DFT results

| crystal | space group | case | lab value | method | remark | result |
|---|---|---|---|---|---|---|
| Co$_{2}$Te$_{3}$ | R$\bar{3}$, no. 148 | - | - | MACE-MPA-0 (machine-learned potential) | - | lowest optical phonon at the zone centre (negative if imaginary) 86.16 cm⁻¹ |
| TiVSi4 | Amm2 | - | - | MS2 | - | density of states within about 0.2 eV of the Fermi level 0.444 states/eV per atom |
| Ga$_{2}$CaGeO$_{6}$ | R$\bar{3}$, no. 148 | pressurized to 3 GPa | - | DFT-r2SCAN | - | calculated smallest direct gap 4.646 eV |
| K2NiF4-type MgRb$_{2}$F$_{4}$ | - | fixed Rb$_{2}$MnF$_{4}$ cell | - | DFT-PBEsol | - | mean distance to the nearest neighbour 2.277 Å; mean distance from the Mg site to its 6 nearest neighbours 2.064 Å |
| V$_{2}$STe$_{2}$ | P$\bar{6}$m2, no. 187 | - | - | PET-OMat-S (machine-learned potential) | - | elastic constant C44 30.34 GPa; Poisson's ratio (Hill average) 0.209; longitudinal speed of sound in a polycrystal 3.450 km/s; transverse speed of sound in a polycrystal 2.092 km/s; elastic Debye temperature 242.4 K |
| rutile tin dioxide | P4$_{2}$/mnm, no. 136 | - | highest zone-centre phonon = 779.2 cm⁻¹ (rutile, powder, Raman) | DFT (LDA) | without LO-TO splitting | highest zone-center phonon 757 cm⁻¹ |
| TiTa$_{2}$C$_{2}$ | R$\bar{3}$m, no. 166 | - | - | PET-OMat-S (machine-learned potential) | - | volume 12.5 Å³ per atom |
| Al$_{11}$Ni$_{2}$TaTi$_{2}$ | P4mm, no. 99 | - | - | EAM (force field) | - | lowest optical phonon at the zone centre (negative if imaginary) 55.89 cm⁻¹ |
| SnCdPSb | R3m, no. 160 | pressurized to 6 GPa | - | DFT-PBEsol | - | density of states within about 0.2 eV of the Fermi level 0.380 states/eV per atom |
| hexagonal close-packed magnesium | - | - | highest zone-centre phonon = 7.23 THz (hcp, 290 K, Γ3+ mode, from force-constant fit to measured phonon data) | DFT-PBE | without LO-TO splitting | highest zone-center phonon 250 cm⁻¹ |
| Cu2PbO2 | C2/c | -2.25% biaxial strain in the (010) plane | unstrained Cu2PbO2 (C2/c): volume = 15.08 Å³/atom (diffraction) | DFT-r2SCAN | - | volume 14.9 Å³ per atom |
| Hf$_{3}$SiSe$_{8}$ | C2/m, no. 12 | - | - | DFT-PBEsol | - | mean distance from the Hf site to its 6 nearest neighbours 2.636 Å |
| ordered ScIn$_{0.5}$Ga$_{0.5}$O$_{3}$ | P$\bar{3}$m1, no. 164 | - | - | B3LYP | - | calculated smallest direct gap 3.834 eV |
| AlMnP$_{2}$S$_{6}$ | - | two-dimensional structure | - | DFT (LDA) | - | work function 4.14 eV |
| ordered GaTe$_{0.5}$Se$_{0.5}$ | R3m, no. 160 | -0.5% (0001) biaxial strain | - | PBE+D3(BJ) | - | energy relative to the unstrained cell 0.470 meV/atom; mean in-plane stress, positive in tension -0.470 GPa |
| Ti$_{3}$WO$_{8}$ | C2/m, no. 12 | -1% (001) biaxial strain | - | DFT-PBEsol | doubtful: the run may have ended in a false, metastable or unconverged electronic or spin state | magnetic moment 0.06 μB per atom |